At the DFT-LDA level, an ultrathin sheet of Cr1 Ta1 Te4 (space group Pmn21, orthorhombic) (1-layer slab) shows a work function of 4.96 eV.
According to SevenNet-0 (machine-learned potential), Ag3Cu3Sn2 (space group Pm) has a formation energy of 0.03 eV/atom.
At the r²SCAN level, Nb substituting for Hf in HfWO4 (space group P4/mmm) (1 in 4) shows a density of states within about 0.4 eV of the Fermi level of 0.759 states/eV per atom.
According to PBEsol+D3, Mg1 O6 Zn5 (space group P31m, trigonal) (remark: doubtful: it includes the strain energy of another functional's geometry) has a formation energy of -1.77 eV/atom.
According to r²SCAN, a neutral Pd vacancy (V_{Pd}) in L10 PdPt (32-atom simulation cell, Pt-rich chemical potentials) has a formation energy of 0.87 eV.
According to PET-OMAD-S (machine-learned potential), Al1 Cu1 Ru1(110) surface (space group F-43m, cubic) (6.0 Å thick layer) has a surface energy of 1.57 J/m2.
At the GGA-PBEsol level, the (10-10) surface of Cd3SSe2 (space group P-3m1) (3.4 Å film) shows a mean distance to the nearest neighbour of 2.520 Å, a distance between the film's outermost nuclei of 3.136 Å and a shortest distance between two atoms of 2.460 Å.
At the PBEsol+D3(BJ) level, a neutral O interstitial (O_{i}) in cuprite (Cu2O) (24-atom supercell) (remark: doubtful: the moment doesn't fit the electron count, so bands are partly filled on this k-mesh) shows a net spin moment of the cell of 1.748 μB and a largest spin moment on one atom of 0.335 μB.
At the r²SCAN+rVV10 level, a neutral N vacancy (V_{N}) (next to 4 Al) in Al2 N3 Sc1 (space group P63mc, hexagonal) (48-atom supercell) (remark: doubtful) shows a net spin moment of the cell of 0.184 μB and a largest spin moment on one atom of 0.012 μB.
According to PBE+D3(BJ), a sheet of BiSbSe3 (space group R3m) (3 layers) has a mean distance to the nearest neighbour of 2.863 Å, a height between the outermost atoms of 25.87 Å and a mean spacing of the layers of 9.461 Å.
According to PBE+D3(BJ), antifluorite Na2O has a calculated widest gap near the Fermi level of 2.088 eV and a calculated gap between filled and empty levels of 2.088 eV.
At the PBE+D3(BJ) level, an ultrathin sheet of Al1 Se2 Te2 V1 (space group Pm, monoclinic) (2-layer) shows a net magnetic moment of 0.14 μB/atom.
According to GLLB-SC, an ultrathin sheet of Bi1 I6 Y1 (space group R3, rhombohedral) (1-layer slab) has a calculated band gap of 4.90 eV.
At the HSE06@PBE level, Ge2 O8 Si1 Sn1 (space group Immm, orthorhombic) shows a calculated band gap of 3.78 eV.
At the PBEsol+D3(BJ) level, LiI (space group Fm-3m) shows a volume of 24.2 Å³/atom. Measurements on LiI (Fm-3m) find a volume of 27.00 Å³/atom (diffraction).
At the GGA-PBEsol level, an Al-on-Ge substitution (Al_{Ge}) (site 2 of 2) in Ge2 Hf1 O8 Zr1 (space group I-4, tetragonal) (1 of 4 replaced) (remark: doubtful: it includes the strain energy of another functional's geometry) shows a substitution energy of -1.33 eV.